According to PET-OMat-S (machine-learned potential), Ti<sub>3</sub>Mo<sub>4</sub> [C2/m, #12] has a lowest q = 0 optical phonon frequency ν<sub>opt</sub> (minus sign if imaginary) of 82.14 1/cm. At the DFT (LDA) level, Sb replacing Nb (site 1 of 2) in ZrTaNb<sub>2</sub>N<sub>4</sub> [P3m1, #156] (-2.4% biaxial strain in the (0001) plane, 1/8 doping) shows an a of 2.909 Å, a c of 11.28 Å, a ⟨d⟩ from the doped site to its 6 NNs of 2.324 Å and a ΔV/V (per-atom volumes) of 1.296 %. At the r2SCAN+D3(BJ) level, SbPO<sub>4</sub> [P2<sub>1</sub>/m, #11] shows a mean spacing of neighbouring layers of 5.038 Å. At the DFT (r2SCAN) level, NiAg<sub>2</sub>Cu<sub>3</sub>(100) surface [C2/m, #12] (4.0-Å-thick slab) shows a calculated energy band gap of 0.00 eV. At the r2SCAN+D3(BJ) level, Sb replacing S (site 5 of 5) in ordered SnS<sub>1.25</sub>Se<sub>0.75</sub> [P1, #1] (sublattice concentration 1/10) (remark: doubtful: it includes the strain energy of another functional's geometry) shows a substitution energy of 2.20 eV. At the WC level, TiGeO<sub>4</sub> [Cmmm, #65] shows a volume of 10.1 Å3/atom. Measurements on LuTaO4 (P2/c) find a volume of 11.92 Å³/atom (diffraction). At the MACE-MPA-0 (machine-learned potential) level, M'-LuTaO4 [P2/c] (remark: doubtful: it relaxed to a cell whose proportions differ from the given one's by over 8%) shows a volume of 12.6 Å3/atom. According to PBE+D3(BJ), Cr replacing Mo in MoSSe [P-3m1, #164] (-3% biaxial strain in the (0001) plane (indexed on the ordered cell), 1 in 8) (remark: doubtful) has an a of 3.115 Å, a c of 12.52 Å, a ⟨d⟩ from the doped site to its 6 NNs of 2.370 Å and a ΔV/V (per-atom volumes) of -0.358 %. At the DFT-PBE level, Ti<sub>2</sub>NbN<sub>3</sub> [C2/m, #12] shows a volume of 10.0 Å3/atom. At the DFT-PBEsol level, EuS(001) surface [Fm-3m, #225] (5.7-Å-thick slab) shows a surface energy γ of 0.59 J/m^2. Measurements on TiCo3 (Pm-3m) find a = 3.613 Å (cubic). According to DFT-PBEsol, L12 TiCo<sub>3</sub> has an a of 3.546 Å, a ρ of 8.368 g/cc, a mean nearest-neighbor separation of 2.507 Å and a separation of the closest pair of atoms of 2.507 Å. Measurements on In (tetragonal, In type, I4/mmm) find a work function of 4.08 eV. At the DFT-PBEsol level, the (001) surface of In [I4/mmm] (9.1 Å film) shows an E<sub>vac</sub> − E<sub>F</sub> of 4.05 eV. According to DFT-PBEsol, a neutral V vacancy in VNbC2 [P-6m2] (36-atom cell) has a N(E) within ~0.4 eV of E<sub>F</sub> of 0.639 states/eV per atom and a max. atomic spin moment m<sub>s</sub> of 0.000 μB. At the DFT (r2SCAN) level, a neutral Co-on-Cu antisite in Cu2CoSnS4 [I-42m] (32-atom cell) (remark: doubtful: the moment doesn't fit the electron count, so bands are partly filled on this k-mesh) shows a total spin magnetic moment of the cell of 2.222 μB and a max. atomic spin moment m<sub>s</sub> of 2.060 μB. At the DFT-PBEsol level, YCo3B2 [P6/mmm] shows a N(E) within ~0.4 eV of E<sub>F</sub> of 0.597 states/eV per atom. According to DFT (r2SCAN), a neutral C-site vacancy (site 1 of 2) in Ti<sub>3</sub>Ta<sub>3</sub>Al<sub>2</sub>C<sub>4</sub> [P-3m1, #164] (supercell of 48 atoms) has a N(E) within ~0.4 eV of E<sub>F</sub> of 0.357 states/eV per atom.